* AsP<sub>5</sub> (Cm): r2SCAN+rVV10 shifted to the HSE06 gap calculated absorption onset relative to the band gap 0.04 eV, direct absorption edge (α = 10 μm⁻¹) 2.42 eV, direct absorption coefficient at 589 nm 6.7 per μm, ideal solar cell efficiency η (thickness L = 0.5 μm, direct absorption) 22.5 %
* AuCu<sub>4</sub>Sc<sub>5</sub> (P4/mmm): DFT (r2SCAN) (remark: metallic, and in good metals electrons carry most of the heat) bulk-to-shear modulus ratio 2.24, longitudinal elastic wave velocity (v<sub>l</sub>) 4.97 km/s, shear-wave speed c<sub>s</sub> 2.63 km/s, average speed of sound 2.94 km/s, Debye temperature θ<sub>D</sub> 338 K, κ<sub>L</sub>,min 0.85 W m-1 K-1
* BCs<sub>2</sub>GaSe<sub>4</sub> (C2): hybrid DFT (HSE06) calculated direct band gap 3.56 eV, calculated band-gap energy (incl. SOC) 3.31 eV
* Co<sub>5</sub>RuTe<sub>12</sub> (C2/m): r2SCAN+rVV10 cell volume per atom 23.3 Å3/atom
* AmO<sub>8</sub>P<sub>2</sub>V (C2/m): r2SCAN+U average Bader charge of Am 2.26 e, average Bader charge of V 2.06 e, average Bader charge of P 3.88 e, average Bader charge of O -1.51 e
* Gd2Te4SO14 (P-1): DFT (r2SCAN) C<sub>45</sub> -1.5 GPa, C<sub>46</sub> 3.5 GPa, C<sub>56</sub> -0.8 GPa
* ClTl (Cmcm): GW (G0W0@r2SCAN) calculated band-gap energy 3.99 eV [measured: ClTl (Pm-3m): band gap 3.2 eV (single crystal, luminescence excitation spectra)]
* SrAgAlF6 (P-31c): DFT (r2SCAN) conduction-band effective mass 0.61 mₑ
* CsPS<sub>5</sub>Ti (P-1): r2SCAN+rVV10 electron effective mass along the b axis 1.1 mₑ
* SrHfP2 (R3m): DFT (r2SCAN) worst-axis ρ<sub>0λ</sub> 238 ×10⁻¹⁶ Ω m²
* N<sub>4</sub>Sc<sub>4</sub>Ti (I4/m): DFT (r2SCAN) worst-axis ρ<sub>0λ</sub> 28.3 ×10⁻¹⁶ Ω m²
* La2Ru2Ga (C2/c): DFT (r2SCAN) interband contribution to ε<sub>2</sub> at 3 eV 16, interband contribution to ε<sub>2</sub> at 5 eV 7.7
* Bi₂NiAlO₆ (R3, rhombohedral): r2SCAN+U modulus of rigidity 69.1 GPa, E 176 GPa, ν 0.28, theoretical density 8.47 g/cm³, bulk modulus (K) 126 GPa, elastic anisotropy index Aᵁ 0.21
* olivine CoMgO<sub>4</sub>Si: r2SCAN+U electron effective mass along the b axis 10 mₑ
* SbSe<sub>3</sub>Sn<sub>2</sub> (Immm): r2SCAN+rVV10 reflectivity (450 nm) 70 %, reflectivity (550 nm) 71 %, reflectivity (633 nm) 65 %, reflectivity (650 nm) 64 %
* Ba<sub>11</sub>O<sub>24</sub>Os<sub>4</sub> (I4<sub>1</sub>/a): DFT (r2SCAN) total spin moment (SOC included) 0.07 μB per formula unit
* Ni<sub>9</sub>SnTi<sub>2</sub> (P4/mmm): DFT (r2SCAN) volume-normalized absorption cross section of a small nanosphere in water (400–700 nm) 10 μm²/μm³, volume-normalized absorption cross section of a small nanosphere in water (700–1350 nm) 2.2 μm²/μm³
* YCuSnSe2S (Cmcm): r2SCAN shifted to the HSE06 gap refractive index in the long-wavelength limit 3.19, high-frequency relative permittivity 10.2, optical constant n at 589 nm 3.78, static electronic birefringence 0.122, birefringence at 589 nm 0.174, direct absorption edge (α = 1 μm⁻¹) 2.24 eV
* Ca<sub>2</sub>Cs<sub>2</sub>NpS<sub>6</sub> (C2/m): r2SCAN+rVV10 formation enthalpy -1.78 eV per atom
* La<sub>3</sub>N<sub>2</sub>Sb (Pmmn): DFT (r2SCAN) C<sub>44</sub> 22.4 GPa, C<sub>55</sub> 52.6 GPa, C<sub>66</sub> 30.9 GPa
* Ba5Pt2Sn (I4/mcm): DFT (r2SCAN) bulk modulus (K) 28.0 GPa
* Co<sub>2</sub>Ge<sub>7</sub>Sr<sub>3</sub> (Cmmm): DFT (r2SCAN) cell volume per atom 20.4 Å3/atom
* H<sub>2</sub>Pr (Fm-3m): DFT (r2SCAN) unscreened plasma energy of the conduction electrons 4.25 eV, lowest plasmon energy 1.48 eV, interband absorption edge 1.80 eV, transparency window width above the plasmon energy 0.33 eV, solar absorptance of an opaque sample 56 %, T<sub>lum</sub> (film thickness 10 nm) 58 %
* BaIO<sub>6</sub>Tb (P312): hybrid DFT (HSE06) (remark: 4f levels left out) calculated direct band gap 4.07 eV, calculated band-gap energy (incl. SOC) 4.06 eV, calculated smallest direct gap including spin–orbit coupling (SOC) 4.06 eV